DFT results

Compound; Symmetry; System; experiment; Theory; Remark; Result
CsRb5Au2Br4; C2/m; -; -; HSE; -; theoretical band gap Eg 3.75 eV
Y2Ge2O7; C2/m; -; Y2Ge2O7 (P41212): refractive index 1.84; HSE06+BSE; -; real part of the complex refractive index at 589 nm with excitonic effects 1.916
ZnCaSi; C2/m; -; -; WC; -; electronic density of states near the Fermi level (within about 0.2 eV) 0.290 states/eV per atom
Ni3Au2; I4/mmm; at 3 GPa; -; r²SCAN; -; "lattice parameter a 3.026 Å; unit cell dimension c 14.30 Å; crystallographic density Dx 14.46 g cm⁻³; nearest-neighbor distance averaged over all atoms 2.535 Å; mean distance between the Ni site and its first-shell neighbors 2.688 Å"
Nb3ZrC2N2; P4/mmm; -; -; GGA-PBEsol; -; formation energy from the elements -1.01 eV/atom
GaLi3; Fm-3m; -; -; r²SCAN; -; electronic MFP λe (T = 300 K) 6.771 nm
La2AgCu; Fm-3m; -; -; MACE-MPA-0 (machine-learned potential); without LO-TO splitting; top zone-centre optical mode 96 cm-1
L21 GaCo2Fe; -; -; saturation moment per atom 1.26 μB; SOGGA; -; net magnetization 1.25 μ_B/atom
Al4P3As; R3m; at 8 GPa; -; rMGGAC; -; theoretical direct band gap 2.844 eV
GaY2Lu2N5; R-3m; -; -; PBE0; without LO-TO splitting; top zone-centre optical mode 618 cm-1
WSrO4; R-3m; -; -; HSE; -; theoretical band gap Eg 2.82 eV
Mg2PH; R-3m; -; -; GGA-PBEsol; -; εs 11.6
Al4NP2Sb; P3m1; -; -; PET-OMat-S (machine-learned potential); -; formation energy from the elements -0.38 eV/atom
CdIn2SiN4; I-42m; -; -; GGA-PBEsol; -; formation energy from the elements -0.31 eV/atom
ZrMgBaSe4; P4/nbm; under biaxial strain of +1.6% in the (001) plane; -; r²SCAN; -; "lattice parameter a 8.412 Å; unit cell dimension c 6.625 Å; crystallographic density Dx 4.029 g cm⁻³; nearest-neighbor distance averaged over all atoms 2.687 Å; shortest Mg nearest-neighbour distance 2.625 Å; maximum first-shell Mg–neighbour separation r_max 2.625 Å"
ordered Al0.5Ga0.5N; R3m; +1.6% biaxial strain in (0001), no Poisson relaxation; -; vdW-DF-C09; -; "energy difference ΔE with respect to the unstrained lattice 8.069 meV/atom; average in-plane normal stress (+ tensile, − compressive) 7.045 GPa"